Simulation summary

Q: What does r2SCAN give for magnesium iron vanadium oxide (Mg3Fe4V6O24) (P-1) (elements: metals)?
A: The minimum swap energy ΔE_swap over pairs of unlike atoms is -0.01 eV.

Q: What does r2SCAN+U+rVV10 give for Li3CuF6 (R-3)?
A: The ΔHf is -2.57 eV/atom.

Task: estimate the r2SCAN result for CaPtZn2 intermetallic (Pnma).
Answer: K0 86 GPa

Q: What does DD-RSH-CAM with spin-orbit coupling give for wurtzite GaN (P63mc)?
A: The calculated energy gap is 3.63 eV.
Experimentally, it has a band gap of 3.4 eV (wurtzite, optical).

Task: estimate the the study of doping limits (r2SCAN+rVV10, against HSE06's band edges) result for Ag2CdSiTe3S (Cm).
Answer: n-type pinning energy below the CBM 0.76 eV and p-type Fermi-level pinning energy above the valence-band maximum 0.04 eV

Task: estimate the PET-MAD, on structures that it relaxed and DFT didn't result for a stannite Cu2ZnSnSe4(001) slab (remark: on (001), O next to Cu, H to Se).
Answer: MLIP activation barrier Ea for H2O dissociation from the gas phase at MLIP-optimized geometries 1.55 eV, ΔE‡(H2O* dissociation, MLIP//MLIP) 1.97 eV, transition-state energy ETS for dissociative adsorption of H2O (ML force field for both relaxation and energies) 1.55 eV and dissociative adsorption energy of H2O with fragments on neighboring sites, relaxed and evaluated with a machine-learned potential 1.37 eV

Q: What does derived from HSE06, and from the study of self-trapping (r2SCAN, with the carrier's self-interaction removed), with any spin-orbit correction give for gamma-Ca2SiO4?
A: The calculated Eg (incl. any SOC shift) − STH level depth is 3.78 eV.

Q: What does r2SCAN give for Ba2VS4 (Pnma)?
A: The calculated density is 3.98 g/cc, the energy relative to competing phases is 17 meV/atom, the E_coh is 4.83 eV/atom and the electronic density of states at the Fermi level N(EF) is 0.23 per eV per atom.

Q: What does r2SCAN give for sodium nickel sulfide (NaNi2S2) (P-3m1) (remark: the magnetic order is undecided)?
A: The net magnetization is 0.00 μB/atom.

Q: What does r2SCAN give for S(i) in magnesium indium nitride (Mg6In2N) (P4/mmm)?
A: The S–host binding energy for a single guest atom is 1.44 eV, the volume change on inserting one S atom is 21.1 Å³ and the net cell magnetic moment change ΔM for one added S atom is 0.00 Bohr magnetons.

Task: estimate the HSE06 result for Ga4TeSe3 (P63mc).
Answer: calculated minimum vertical gap between the valence and conduction bands 1.49 eV and bandgap calculated with spin–orbit coupling (SOC) 1.16 eV

Task: estimate the r2SCAN, from the Fermi surface result for Cu2HfGa intermetallic (P63/mmc).
Answer: mean intraband plasma frequency 4.01 eV

Task: estimate the r2SCAN result for ErPt2Cu intermetallic (P4/mmm) (remark: 4f moments left out).
Answer: net magnetization 0.00 μB/atom

Q: What does r2SCAN give for La3MoSi6O18 (P3) (remark: the magnetic order is undecided)?
A: The net magnetization is 0.11 μB/atom.

Task: estimate the HSE06 result for rock-salt BaPo.
Answer: ΔHf -1.84 eV/atom

Task: estimate the r2SCAN result for a (11-23)-oriented surface of Nb7Rh6 intermetallic (R-3m).
Answer: surface energy σ 2.50 J/m2

Task: estimate the r2SCAN (on a learned potential's structures, which DFT didn't relax again where its forces were small, with any size correction from that potential's own relaxations) result for ScAlO3 perovskite.
Answer: 3D percolation barrier for vacancy-mediated O migration 0.88 eV

Task: estimate the r2SCAN+U result for a (100)-oriented surface of magnesium iron fluoride (Mg2FeF6) (P42/mnm).
Answer: surface energy σ 0.80 J/m2

Q: What does r2SCAN give for scandium nitride (Sc5N4) (R-3m)?
A: The calculated density is 4.01 g/cc, the energy relative to competing phases is 16 meV/atom, the E_coh is 6.31 eV/atom and the electronic density of states at the Fermi level N(EF) is 0.28 per eV per atom.

Q: What does r2SCAN give for Y3Ni3Zn intermetallic (Cmcm)?
A: The shear modulus is 27.1 GPa and the tensile modulus is 74 GPa.

Task: estimate the r2SCAN+rVV10 result for K2Te (Fm-3m).
Answer: calculated density 2.55 g/cc, energy relative to competing phases -160 meV/atom and E_coh 2.65 eV/atom
In experiments on K2Te (Fm-3m), the density is 2.52 g/cm³ (fluorite, pycnometric) and the cohesive energy is 2.52 eV per atom (heats of formation).

Task: estimate the r2SCAN result for zirconium cobalt germanide (Zr3CoGe2) (Pnma).
Answer: net magnetization 0.00 μB/atom

Q: What does r2SCAN give for iron hafnium zirconium oxide (FeHf7Zr8O32) (I-42m)?
A: The calculated density is 7.83 g/cc, the energy relative to competing phases is 58 meV/atom and the E_coh is 7.43 eV/atom.

Q: What does r2SCAN give for a (001)-oriented surface of zirconium tantalum nitride (ZrTaN) (P4/nmm)?
A: The adsorption energy of intact CO2 (r²SCAN) is -1.17 eV.

Q: What does the study of adsorption in HSE06+D4 (starting from r2SCAN's structures) give for a Zr2AlN MAX phase(10-10) slab?
A: The HSE06+D4 adsorption energy of hydrogen is -1.04 eV.

Task: estimate the r2SCAN+rVV10 result for interstitial B in AgIn3P2Te2 (P-4m2) (remark: with the framework broken).
Answer: B–host binding energy for a single guest atom -3.13 eV

Task: estimate the r2SCAN result for Cu2CdGeTe2S2 (C2).
Answer: shear modulus 26 GPa and tensile modulus 67 GPa

Q: What does RPBE give for the (0001) surface of Hf2AsTe2 (R-3m)?
A: The ΔE_H (RPBE) is 1.12 eV, the E_ads of OH (RPBE) is 1.87 eV and the difference in adsorption energy (H minus OH) calculated with the RPBE functional is -0.75 eV.

Task: estimate the r2SCAN result for the (010) surface of Ba2Pd5Sn3 (Ibam).
Answer: E_vac − EF 3.50 eV

Task: estimate the r2SCAN result for Gd2Zn (I4/mmm).
Answer: K0 49 GPa

Task: estimate the r2SCAN result for fcc Al (nonmagnetic calculation).
Answer: volume 15.9 A^3/atom
In experiments on Al (Fm-3m), the volume is 16.41 Å³/atom (diffraction).

Q: What does r2SCAN give for the (112) surface of Y2RhGa8 (P4/mmm)?
A: The E_vac − EF is 4.04 eV.